Calculated properties

formula	space group	case	functional	remark	result	measured
Fe4BN4	I-4, no. 82	-	r²SCAN	-	cell volume per atom 9.8 Å^3/atom	-
BaCuGe	P63/mmc	-	r²SCAN	-	bulk modulus B 51 GPa	-
Ba2CoNbO6	C2/m, no. 12	-	r2SCAN+U	-	maximum local moment m_max 3.01 μ_B; net magnetization 0.00 T; min(E_non-FM) − EFM -3 meV per magnetic atom	-
CsCrSe2	R-3m, no. 166	double counting: following, kelvin: 600	PBEsol+DMFT at 600 K	-	magnetic-ion contribution to the states at the poorer edge of the DMFT gap (0 if there is no gap or a wide band sets it) 44 %; average long-lived magnetic moment of the Cr atoms from DMFT 3.3 μ_B	-
ZnAlAsTe	Pmn21, no. 31	-	r2SCANh	-	cell volume per atom 25.4 Å^3/atom	-
TiVC2	P63/mmc, no. 194	without spin polarization	r²SCAN	-	modulus of rigidity 118 GPa; Young's modulus 312 GPa	-
RuTcI6	P-31m, no. 162	-	r2SCAN+rVV10	-	D_calc 5.85 g/cc; E_hull (compound itself excluded from the hull) -2 meV per atom; E_coh 2.94 eV atom⁻¹	-
Fe2NiGa	Imma, no. 74	-	PBE	-	calculated energy gap 0.00 eV	-
TlSrF3	P21/m, no. 11	-	r²SCAN	-	cell volume per atom 20.8 Å^3/atom	-
Ta2Be3Sb	P63/mmc, no. 194	-	r²SCAN	-	formation enthalpy -0.09 eV atom⁻¹	-
Cs2MnS2	Ibam, no. 72	-	r2SCAN+rVV10	-	cell volume per atom 31.9 Å^3/atom	volume 33.54 Å³/atom (diffraction)
TaSF2	P4/mmm, no. 123	-	PBE	-	D_calc 5.28 g/cc; E_hull (compound itself excluded from the hull) 354 meV per atom; E_coh 5.40 eV atom⁻¹; electronic density of states at the Fermi level N(EF) 0.46 per eV per atom	-
K2HgS2	I4/mmm, no. 139	-	r²SCAN	-	formation enthalpy -1.01 eV atom⁻¹	-
Cs2ThI3Cl3	P1, no. 1	-	HSE06	-	calculated minimum direct band gap 4.47 eV	-
FeCrO2(OH)2	Cc	-	a study of an altermagnet's splitting in HSE06 (with r2SCAN+U's k-mesh correction)	from a coarse k-mesh	mean AM spin splitting at the HSE06 level 0.044 eV	-
CeTaO4	Cmc21, no. 36	-	HSE06	-	calculated energy gap 3.03 eV	-
Mg5Tl	Cm	-	r²SCAN	-	electronic density of states at the Fermi level N(EF) 0.37 per eV per atom	-
K2PtAs2	Pnma, no. 62	-	r2SCAN, on the structure from r2SCAN	-	high-frequency dielectric constant calculated with r2SCAN 5.98	-
Rb3FeO4	I-42m, no. 121	-	r2SCAN+U	-	cell volume per atom 21.2 Å^3/atom	-
AgCuS	Cmcm, no. 63	-	r2SCANh	-	net magnetization 0.00 Bohr magnetons per atom	-
LaAc2O4Br	P4/mmm, no. 123	-	r2SCAN+rVV10	-	cell volume per atom 20.9 Å^3/atom	-
Na2FeSnS4	I-4, no. 82	-	r²SCAN	-	net magnetization 0.50 Bohr magnetons per atom	-
Co2(AsO4)(OH)	Pnnm, no. 58	-	r2SCAN+U	-	cell volume per atom 12.0 Å^3/atom	volume 11.88 Å³/atom (293 K, diffraction)
Nb2Ru3Ge2	R3m, no. 160	-	r²SCAN	-	D_calc 9.49 g/cc; E_hull (compound itself excluded from the hull) -60 meV per atom; E_coh 6.11 eV atom⁻¹	-